Nb2O5 in I4/mmm; GW (G0W0 from PBEsol); calculated bandgap: 2.30 eV; vs lab value: Nb2O5 (phase not stated): band gap 3.4 eV (approximate)
Ru2GdSi2 in I4/mmm; r²SCAN+rVV10; calculated bandgap: 0.00 eV
Pt3PdSi4 in Pmc21; PBEsol; average DOS within approximately ±0.4 eV of the Fermi level: 0.251 states/eV per atom
Nb2CdLi2O7 in I4/mmm, same cell size and shape as Li2SrNb2O7; PBE; average nearest-neighbor distance: 2.043 Å; mean bond length between the Cd site and its 12 nearest neighbours: 2.761 Å
VLiK2S4 in Fddd, (001) biaxial strain, ε∥ = +2%, ε⊥ = 0; PBEsol; calculated smallest direct gap: 1.532 eV
rocksalt SnSe, biaxial ε∥ = +2.4%, (110) plane; rSCAN; ΔE vs. the undeformed cell: 9.444 meV per atom; half-trace of the in-plane stress tensor (compression negative): 2.276 GPa
MgZnO2 in R3m, +1.6% biaxial strain in the (0001) plane; PBE+D3; calculated smallest direct gap: 1.520 eV; vs lab value: MgZnO2 (alloy, P63mc): band gap 4.5 eV (film)
WMnO4 in P2/c, biaxial ε∥ = +3%, (100) plane; PBEsol; largest W–ligand distance in the first coordination shell: 2.143 Å; strain component in the direction normal to (100): -2.977 %
Ti3Co2Ni2Si5 in Pmm2, +2% biaxial strain in the (001) plane; PBEsol; average DOS within approximately ±0.4 eV of the Fermi level: 0.445 states/eV per atom
InN; AM05 (remark: doubtful); GH: 47.16 GPa; polycrystalline Young's modulus (Hill): 125.0 GPa; elastic modulus C11: 192.7 GPa; elastic modulus C12: 95.85 GPa; elastic modulus C13: 77.11 GPa; elastic modulus C33: 188.4 GPa; vs lab value: C12 104 GPa (298 K); InN (P63mc): C11 225 GPa (film, grazing-incidence inelastic x-ray scattering), C13 108 GPa (film, grazing-incidence inelastic x-ray scattering), C33 265 GPa (film, grazing-incidence inelastic x-ray scattering)
TaLuO4 in P-4m2; PBE; formation enthalpy: -3.00 eV per atom
B4PAs2Sb in R3m; vdW-DF-cx; atomic volume: 14.6 A^3/atom
ZnSnS2, two-dimensional crystal; r2SCAN; calculated bandgap: 1.95 eV
SnS2 in Fd-3m, uniaxially strained by +1% along [110]; PBEsol; atomic volume: 23.3 A^3/atom
TiOF in R-3m; PBEsol; net spin moment: 0.33 μB/atom
NbTiPb2O6 in P4/mmm, at 5 gigapascals; PBE; volumetric change: -2.706 %
B4N3P in Cm, +1.5% biaxial strain in the (001) plane; HSE06@PBE; calculated bandgap: 2.50 eV
TiHfPb2O6 in P4mm, biaxial ε∥ = -1.5%, (100) plane; r²SCANh; calculated bandgap: 3.45 eV
HfSiO4 in Cmmm; PBE; harmonic average of the effective mass of holes over crystal directions: 1.717 m_e
AuLiO in I4/mmm; PBE; elastic Debye temperature θD: 227.0 K
ZrAl2O5 in Cmcm, biaxial ε∥ = +3%, (001) plane; PET-OMat-S (machine-learned potential); ΔE vs. the undeformed cell: 17.33 meV per atom; half-trace of the in-plane stress tensor (compression negative): 7.942 GPa
ordered GaP0.5As0.5 in P3m1, biaxial ε∥ = -1.5%, (0001) plane; LDA; calculated bandgap: 0.88 eV; vs lab value: unstrained GaP0.5As0.5 (alloy, F-43m): band gap 2.0 eV (300 K)
HfSSe in R3m, uniaxially strained by -1.2% along [1-100]; PBE+D3(BJ); ΔE vs. the undeformed cell: 1.274 meV per atom; uniaxial stress (tension positive): -1.433 GPa
LaYO3 in P3m1, at 10 GPa; PW91; min. optical phonon freq. at Γ (imag. as negative): 128.1 cm⁻¹
PbO, sheet, +1% biaxial strain in its plane; r2SCAN; ΔE vs. the undeformed cell: 1.330 meV per atom; average in-plane stress (tensile positive): 0.625 N/m
CuAgCl2 in P-4m2; r²SCAN+D3(BJ); average electron effective mass: 0.31 m_e
InS in P63mc; PBEsol; mass per unit volume: 4.531 g cm⁻³; average nearest-neighbor distance: 2.624 Å; unit-cell edge length a: 3.910 Å; c lattice constant: 8.132 Å; min. NN distance for In: 2.624 Å; vs lab value: InS (Pnnm): density 5.18 g/cm³
ordered GaSe0.5S0.5 in P6_3mc, biaxial ε∥ = -1%, (0001) plane; r²SCAN+D3(BJ); average electron effective mass: 0.49 m_e
ordered Ge0.5Si0.5O2 in Cmmm, at 6 gigapascals; PBEsol; unit-cell edge length a: 6.011 Å; b: 6.073 Å; c lattice constant: 2.773 Å; mass per unit volume: 5.404 g cm⁻³; average nearest-neighbor distance: 1.796 Å; shortest Si nearest-neighbour distance: 1.780 Å
NiTmAs in F-43m; PET-OMat-S (machine-learned potential); formation enthalpy: -0.95 eV per atom
ZnGeSi2N4 in I-4; PBEsol; mass per unit volume: 4.638 g cm⁻³; average nearest-neighbor distance: 1.857 Å; unit-cell edge length a: 4.691 Å; c lattice constant: 8.141 Å; mean bond length between the Zn site and its 4 nearest neighbours: 2.121 Å
Pt3Ni5Si4 in P3m1; PBEsol; formation enthalpy: -0.57 eV per atom